Computed values

Task: estimate the PBEsol+DMFT at 600 K with J = 0.64 eV and a fixed double counting result for V3MnFe2 (P-3m1) (j: 0.64, double counting: fixed, bands: pbesol, kelvin: 600).
Answer: spectral weight on magnetic ions normalised to the total at the poorer edge of the DMFT energy gap, assigned 0 if there is no gap or a broad band sets it 0.00 %

Task: estimate the r²SCAN result for orthorhombic Ag2HfGeO5 (Pna21).
Answer: density ρ 7.26 g/cc, E_compound − E_competing phases 39 meV per atom and cohesive energy 5.25 eV/atom

Q: What does r²SCAN give for tetragonal ZnTa2N4 (P4122)?
A: The magnetization M is 0.0 μB/atom.

Q: What does HSE06 give for rhombohedral BiUO4 (R-3m)?
A: The calculated band gap Eg is 2.8 eV.

Q: What does r²SCAN give for monoclinic Bi2O3?
A: The average volume per atom is 16 Å3/atom.
Experiment gives Bi2O3 (P21/c) a volume of 16.47 Å³/atom (diffraction).

Task: estimate the DD-RSH-CAM with spin-orbit coupling result for orthorhombic LaMoN3 (Pna21).
Answer: calculated band gap Eg 2.4 eV

Task: estimate the r2SCAN+U result for monoclinic Nb2VO5 (Cc).
Answer: density ρ 5.62 g/cc and E_compound − E_competing phases 57 meV per atom

Q: What does HSE06 give for monoclinic Cr2GeO5 (C2/c)?
A: The calculated smallest direct band-gap energy Eg,dir is 4.32 eV and the calculated band gap including spin-orbit coupling is 4.29 eV.

Task: estimate the r2SCAN+rVV10 result for triclinic Bi2SnO4 (P1).
Answer: calculated smallest direct band-gap energy Eg,dir 0.33 eV

Task: estimate the r2SCAN+U result for Cu3WO5 (Pm).
Answer: magnetization M 0.0 μB/atom

Q: What does r²SCAN give for hexagonal RaSnWO6 (P63/mmc)?
A: The ΔHf is -2.1 eV/atom.

Task: estimate the r²SCAN result for monoclinic La2MgGeO6 (112) (P21/c).
Answer: surface energy σ 1.3 J m-2